{"formula": "PrH₂ (praseodymium dihydride)", "sg": "Fm3̄m", "xc": "revPBE", "unit-cell edge length a [Å]": 5.593, "observed": "a = 5.518 Å (β (fluorite), 300 K)"}
{"formula": "SbO2", "sg": "Pna21", "xc": "PBEsol", "unit-cell edge length a [Å]": 5.477, "unit-cell edge length b [Å]": 4.843, "c-axis length [Å]": 11.805, "observed": "a = 5.456, b = 4.814, c = 11.787 Å (diffraction, on the paper's own axes)"}
{"formula": "WNa₃O₄Cl", "sg": "P4/nmm", "xc": "r²SCAN+D4", "unit-cell edge length a [Å]": 7.439, "c-axis length [Å]": 5.289, "observed": "a = 7.518, c = 5.36 Å (293 K, diffraction)"}
{"formula": "ThOSe", "sg": "P4/nmm", "xc": "r²SCAN+rVV10", "unit-cell edge length a [Å]": 4.028, "c-axis length [Å]": 7.031, "observed": "a = 4.018, c = 7.02 Å (100 K, diffraction)"}
{"formula": "In₂BaO₄", "sg": "P2₁/c", "xc": "HSE06", "unit-cell edge length a [Å]": 10.426, "unit-cell edge length b [Å]": 5.837, "c-axis length [Å]": 14.473, "β angle [deg]": 110.29}
{"formula": "cubic Laves phase V₂Zr", "xc": "rVV10", "unit-cell edge length a [Å]": 7.387, "observed": "a = 7.438 Å (C15, X-ray diffraction)"}
{"formula": "demicheleite-(I) (bismuth sulfoiodide)", "xc": "BLYP", "remark": "it relaxed far from the starting structure", "unit-cell edge length a [Å]": 10.467, "unit-cell edge length b [Å]": 4.371, "c-axis length [Å]": 13.346, "observed": "a = 8.516, b = 4.176, c = 10.264 Å (powder, 300 K, synchrotron XRD, on the paper's own axes)"}
{"formula": "BaMn₂As₂ (barium manganese arsenide)", "sg": "I4/mmm", "xc": "revPBE", "unit-cell edge length a [Å]": 4.153, "c-axis length [Å]": 13.485, "observed": "a = 4.168, c = 13.468 Å (tetragonal ThCr2Si2-type, 300 K, neutron powder diffraction)"}
{"formula": "Hg₃Tl₂S₄", "sg": "C2/c", "xc": "r²SCAN+D4", "unit-cell edge length a [Å]": 11.640, "unit-cell edge length b [Å]": 6.731, "c-axis length [Å]": 13.144, "β angle [deg]": 114.57}
{"formula": "SnGa₄S₇", "sg": "Pc", "xc": "rev-vdW-DF2", "unit-cell edge length a [Å]": 7.301, "unit-cell edge length b [Å]": 6.389, "c-axis length [Å]": 12.488, "β angle [deg]": 106.73, "observed": "a = 7.269, b = 6.361, c = 12.408 Å (293 K, X-ray diffraction, on the paper's own axes)"}
{"formula": "AlTi₂C MAX phase", "xc": "AM05", "unit-cell edge length a [Å]": 3.032, "c-axis length [Å]": 13.651, "observed": "a = 3.058, c = 13.649 Å (polycrystal)"}
{"formula": "Ba₆Ge₂₅ clathrate", "xc": "HSE06+D3", "unit-cell edge length a [Å]": 14.360, "observed": "a = 14.563 Å (298 K, XRD)"}